Calculated properties

Q: What does HSE give for tetragonal cupric oxide in P4₂/mmc (+2.4% uniaxial strain along [001], other dimensions held)?
A: The DOS near E_F (about ±0.2 eV) is 0.386 states/eV per atom and the average v_F is 3.890 10⁵ m/s.

Task: estimate the LDA result for tetragonal gallium phosphide in I4/m (at 1 GPa).
Answer: DOS near E_F (about ±0.2 eV) 0.342 states/eV per atom

Task: estimate the LDA (VWN) result for tetragonal SrPdAuSi₂ in I4̄m2 (-1.2% uniaxial strain along [110]).
Answer: DOS near E_F (about ±0.2 eV) 0.458 states/eV per atom

Task: estimate the r²SCAN result for Mo3WN4 in P-6m2 (-1.6% uniaxial strain along [11-20]).
Answer: DOS near E_F (about ±0.2 eV) 0.493 states/eV per atom, energy relative to the unstrained structure 4.459 meV per atom and axial stress under uniaxial loading (tensile positive) -9.126 GPa

Task: estimate the r²SCAN result for L1₁-ordered PtCu (+1.5% biaxial strain in the (11-20) plane).
Answer: DOS near E_F (about ±0.2 eV) 0.399 states/eV per atom, average v_F 8.004 10⁵ m/s, energy relative to the unstrained structure 7.101 meV per atom and mean in-plane stress σ_∥ (positive = tensile) 5.419 GPa

Task: estimate the GGA-PBEsol result for hexagonal dinickel boride in P6₃/mmc (on the lattice of Pt2B).
Answer: DOS near E_F (about ±0.2 eV) 0.734 states/eV per atom

Task: estimate the GGA-PBEsol result for Ag2Cu2Sn in I4mm (remark: doubtful: it relaxed to a cell whose proportions differ from the given one's by over 8%).
Answer: DOS near E_F (about ±0.2 eV) 0.297 states/eV per atom, elastic constant C11 96.70 GPa, elastic constant C12 129.4 GPa, elastic constant C13 101.4 GPa, elastic constant C33 106.5 GPa and elastic constant C44 37.94 GPa

Q: What does r²SCAN give for L12-ordered Fe₃Pt (+3% biaxial strain in the (111) plane)?
A: The DOS near E_F (about ±0.2 eV) is 0.598 states/eV per atom, the average v_F is 3.910 10⁵ m/s, the DOS spin polarization near E_F is -62.94 %, the maximum spin magnetic moment on a single atom is 3.110 μ_B, the energy relative to the unstrained structure is -7.673 meV per atom and the mean in-plane stress σ_∥ (positive = tensile) is 1.536 GPa.
Experimentally, unstrained Fe3Pt (Pm-3m) has an ordered moment of 2.7 μB (for Fe).

Task: estimate the r²SCAN result for rhombohedral InAl₄N₂As₃ in R3m (on the lattice of InGa4N2As3).
Answer: DOS near E_F (about ±0.2 eV) 0.059 states/eV per atom

Task: estimate the LDA result for Au2InPdSb2 in R3m.
Answer: DOS near E_F (about ±0.2 eV) 0.488 states/eV per atom

Q: What does MS2 give for tetragonal CaZnSn in P4/nmm?
A: The DOS near E_F (about ±0.2 eV) is 0.204 states/eV per atom.

Q: What does rev-vdW-DF2 give for β-gold monoselenide in C2/m (+1.5% uniaxial strain along [001])?
A: The DOS near E_F (about ±0.2 eV) is 0.091 states/eV per atom.

Task: estimate the LDA result for rhombohedral Mg₂AsH in R3̄m.
Answer: DOS near E_F (about ±0.2 eV) 0.081 states/eV per atom

Task: estimate the TPSS result for trigonal ZrCr₂SiC₄ in P3m1 (remark: doubtful: the average over energy may be far from the value at the Fermi level itself, and can even change the other way).
Answer: DOS near E_F (about ±0.2 eV) 0.481 states/eV per atom

Task: estimate the GGA-PBEsol result for monoclinic Cs₂KCdF₆ in C2/m.
Answer: DOS near E_F (about ±0.2 eV) 0.923 states/eV per atom

Q: What does HSE give for cubic ordered Hf₀.₂₅Ti₀.₇₅N in Pm3̄m?
A: The DOS near E_F (about ±0.2 eV) is 0.301 states/eV per atom.

Q: What does r²SCAN give for tetragonal CoPt₂Sn in P4/mmm (remark: not the ground state)?
A: The DOS near E_F (about ±0.2 eV) is 0.395 states/eV per atom, the average v_F is 4.815 10⁵ m/s, the DOS spin polarization near E_F is -22.11 % and the maximum spin magnetic moment on a single atom is 1.932 μ_B.

Task: estimate the HSE result for trigonal Ti₆O in P3̄1m (-2% biaxial strain in the (11-20) plane).
Answer: DOS near E_F (about ±0.2 eV) 0.446 states/eV per atom, energy relative to the unstrained structure 11.40 meV per atom and mean in-plane stress σ_∥ (positive = tensile) -6.170 GPa

Q: What does rev-vdW-DF2 give for rhombohedral HfSn₂Se₆ in R3̄ (+3.6% uniaxial strain along [11-20])?
A: The DOS near E_F (about ±0.2 eV) is 0.331 states/eV per atom, the energy relative to the unstrained structure is 7.568 meV per atom and the axial stress under uniaxial loading (tensile positive) is 2.349 GPa.

Q: What does MS-B86bl give for tetragonal ScAuAg₂ in I4/mmm?
A: The DOS near E_F (about ±0.2 eV) is 0.355 states/eV per atom and the average v_F is 6.082 10⁵ m/s.

Task: estimate the HSE03 result for Rh4Ni in I4/m (at 2.5 GPa).
Answer: DOS near E_F (about ±0.2 eV) 1.096 states/eV per atom

Task: estimate the PBEsol+SOC result for tetragonal La₃ZnSn₂ in P4/mmm.
Answer: DOS near E_F (about ±0.2 eV) 0.948 states/eV per atom

Task: estimate the GGA-PBEsol result for hR24-tungsten triboride.
Answer: DOS near E_F (about ±0.2 eV) 0.101 states/eV per atom, Voigt–Reuss–Hill shear modulus 248.2 GPa, Young's modulus (Voigt–Reuss–Hill average) 583.9 GPa, elastic constant C11 652.8 GPa, elastic constant C12 108.7 GPa and elastic constant C13 179.1 GPa

Task: estimate the vdW-DF2 result for tetragonal SrLaSi₄ in I4̄m2.
Answer: DOS near E_F (about ±0.2 eV) 0.338 states/eV per atom